First-principles data

| formula | symmetry | system | method | remark | result | experiment |
|---|---|---|---|---|---|---|
| CdGeP2 | R3m | (11-20) surface, 4.0 Å film | PBEsol | - | average nearest-neighbour interatomic distance 2.303 Å; z_max − z_min of the slab's atomic positions 2.954 Å; minimum distance between any two atoms 2.233 Å | - |
| NbReS₃Te | P3m1, No. 156 | - | PBE+D3(BJ) | doubtful: the average over energy may be far from the value at the Fermi level itself, and can even change the other way | D(E) averaged from about 0.4 eV below to about 0.4 eV above E_F 0.630 states/eV per atom | - |
| NiCu₂Al₄(112̄0) slab | R3m, No. 160 | 4.1 Å thick film | PBE | - | γ_surf 1.24 J m⁻² | - |
| Pb₃S₂Se | P3̄m1, No. 164 | Sb_S, 1/8 substitution | optB86b-vdW | - | computed E_LUMO − E_HOMO 0.000 eV | - |
| Ni₃Cd₂Sn₂(0 0 1) slab | C2/m, No. 12 | 4.9 Å thick film | PBE | - | D(E) averaged from about 0.2 eV below to about 0.2 eV above E_F 0.742 states/eV per atom | - |
| orthorhombic germanium monosulfide | - | 2D sheet, number of layers: 1 | vdW-DF-C09 | doubtful: it relaxed to a cell whose proportions differ from the given one's by over 8% | valence band maximum below the vacuum level 4.78 eV | GeS (orthorhombic (GeS-type, Pnma)): ionisation energy = 5.7 eV (photoemission) |
| Li₂CuW₂O₈ | P1̄, No. 2 | - | PBE0 | doubtful | computed maximum gap around the Fermi energy 4.069 eV | - |
| RuIrGeSi | P4mm | (110) surface, 8.2 Å film | AM05 | - | E_vac − E_F 4.87 eV | - |